Calculated properties

| compound | space group | system | functional | remark | result | experimental value |
|---|---|---|---|---|---|---|
| Zn2SnO4 | Pbam | +0.5% biaxial strain in the (001) plane | r²SCAN | - | mean electron mass 0.21 electron masses | unstrained Zn2SnO4 (Fd-3m): electron mass = 0.23 m_e |
| Au6CdZrSe6 | R3 | - | GGA-PBEsol | - | lattice constant a 7.704 Å; lattice constant c 19.74 Å; density 9.130 g/cm³; mean distance to the nearest neighbour 2.531 Å; shortest distance from Cd to its first shell of neighbours 2.615 Å; longest distance from Cd to its first shell of neighbours 2.615 Å | - |
| MnSeO3F | P21/c | - | PBE+U | - | lattice constant a 4.990 Å; lattice constant b 5.526 Å; lattice constant c 12.21 Å; β of the conventional cell 105.9 ° | - |
| MgSnP2 | R3m | - | GGA-PBE | - | energy of formation -0.26 eV per atom | - |
| Sr2TiNbO6 | P4/mmm | -1.6% biaxial strain in the (110) plane | GGA-PBEsol | - | strain normal to the (110) plane 0.930 % | - |
| L12-ordered NiPd3 | - | - | LAK | - | density of states within about 0.2 eV of the Fermi level 1.206 states/eV per atom; mean Fermi velocity 2.955 10⁵ m/s; spin polarisation near the Fermi level -77.12 %; largest spin moment on one atom 1.131 μB | - |
| Cd4PTe2Br | Pmm2 | +2.4% uniaxial strain along [100] | GGA-PBE | - | hole mass (harmonic mean over directions) 0.346 m_e; energy relative to the unstrained cell 2.503 meV/atom; uniaxial stress, positive in tension 0.990 GPa | - |
| Ag3Cu2NiSn2 | Pm | -2.25% biaxial strain in the (001) plane | GGA-PBE | - | longest distance from Cu to its first shell of neighbours 3.174 Å; strain normal to the (001) plane 3.458 % | - |
| Zr3Ti2NiSb3 | P63/mcm | - | GGA-PBE | - | largest spin moment on one atom 0.000 μB | - |
| As4Se3S3 | - | sheet, +4% uniaxial strain along a shortest lattice vector | GGA-PBEsol | - | transverse strain in the plane -0.950 % | - |
| Sn6C5Ge | P3m1 | - | r2SCAN+rVV10 | doubtful: it includes the strain energy of another functional's geometry | energy of formation 0.71 eV per atom | - |
| SnBi4Te7 | P-3m1 | +3.6% biaxial strain in the (0001) plane | vdW-DF-C09 | - | calculated band gap 0.16 eV | - |
| KLaHfTiO6 | F-43m | - | MACE-MPA-0 (machine-learned potential) | - | volume 13.0 Å³ per atom | - |
| CuIn2Te4 | I-4 | - | GGA-PBEsol | - | lattice constant a 5.983 Å; lattice constant c 12.02 Å; density 6.202 g/cm³; mean distance to the nearest neighbour 2.616 Å; shortest distance from In to its first shell of neighbours 2.795 Å; longest distance from In to its first shell of neighbours 2.809 Å | - |
| InTe | I4/mcm | - | PET-MAD-S 1.6 (machine-learned potential) | - | volume 33.2 Å³ per atom | InTe (Fm-3m): volume = 29.22 Å³/atom (diffraction) |
| PbSi3 | P3m1 | - | vdW-DF-C09 | without LO-TO splitting | top optical phonon 442 cm⁻¹ | - |
| Ge2ZrSiO6 | Pmm2 | - | SevenNet-l3i5 (machine-learned potential) | - | volume 12.9 Å³ per atom | - |
| NaCoTi3O8 | Cm | - | r²SCAN | - | net moment 0.00 μB per atom | - |
| MgCdZn2Te4 | Cm | +1.5% biaxial strain in the (001) plane | GGA-PBEsol | - | volume 31.0 Å³ per atom | - |
| elpasolite Cs2LiLaCl6 | - | at 4 GPa | GGA-PBE | without LO-TO splitting | top optical phonon 310 cm⁻¹ | - |
| HfZr2NbO8 | R-3m | at 2.5 GPa | GGA-PBE | doubtful | density of states within about 0.4 eV of the Fermi level 0.316 states/eV per atom | - |
| K2NiF6 | Fm-3m | - | GGA-PBE | - | calculated smallest direct gap 1.677 eV | - |
| Na2ZnSiO4 | Pc | +2.4% biaxial strain in the (001) plane | HSE06@PBE | - | calculated band gap 5.04 eV | - |
| double perovskite ScPb2SbO6 | - | - | GGA-PBE | - | lowest optical phonon at the zone centre (negative if imaginary) -137.9 cm⁻¹ | - |
| ZnO | P42/mnm | -0.75% uniaxial strain along [100] | HSE06@PBE | - | calculated smallest direct gap 2.596 eV | unstrained ZnO (P63mc): band gap = 3.44 eV (0 K) |
| Ir3NiGe2Si2 | Pm | - | PET-OMat-S (machine-learned potential) | - | lowest optical phonon at the zone centre (negative if imaginary) 84.62 cm⁻¹ | - |
| H | I4/mmm | +2.4% uniaxial strain along [001] | HSE | - | calculated smallest direct gap 11.26 eV | H2 (solid, P63/mmc): optical gap = 10.9 eV (electronic excitation threshold at zero pressure) |
| beta-PbO2 | - | +1.6% uniaxial strain along [110], other dimensions held | GGA-PBE | - | energy relative to the unstrained cell 2.412 meV/atom; uniaxial stress, positive in tension 3.461 GPa | - |
| YScN2 | P4/mmm | +5.4% shear strain between [001] and [110] | PBE0 | doubtful: the step to a band edge, which was taken from another method's bands, may not hold here | calculated band gap 1.55 eV | - |
| Mg7La | P4/mmm | - | r²SCAN | - | elastic constant C33 53.74 GPa; elastic constant C44 38.83 GPa | - |
| In6AlGaS8 | Amm2 | -2.4% biaxial strain in the (010) plane | MACE-MPA-0 (machine-learned potential) | - | volume 26.4 Å³ per atom | - |
| Li4Fe4As3Bi | P4mm | spins ferromagnetic | GGA-PBEsol | - | net moment 0.12 μB per atom | - |